When Co2Cu3 (Immm) is calculated with MACE-MPA-0 (machine-learned potential), the average volume per atom is 12 Å3/atom.
When Rb4GeS4 (P-43m) is calculated with PET-OMat-S (machine-learned potential), the average volume per atom is 34 Å3/atom.
We ran r2SCAN meta-GGA on BaGa5 (P6/mmm) and found that its average volume per atom is 22 Å3/atom.
We ran r²SCAN+D3(BJ) on δ-GaSe and found that its average volume per atom is 24 Å3/atom. In the lab, GaSe (P63mc) shows a volume of 24.41 Å³/atom (diffraction).
We ran SevenNet-0 (machine-learned potential) on Ba4HfO6 (R-3c) and found that its average volume per atom is 19 Å3/atom.
We ran DFT (PBEsol) on Ge4PdPt3 (Pm) and found that its average volume per atom is 16 Å3/atom.
We ran PBE+D4 on S3SeTe4Zn8 (I-4m2) and found that its average volume per atom is 24 Å3/atom.
When B3As2Sb (Imm2) is calculated with MACE-MPA-0 (machine-learned potential), the average volume per atom is 15 Å3/atom.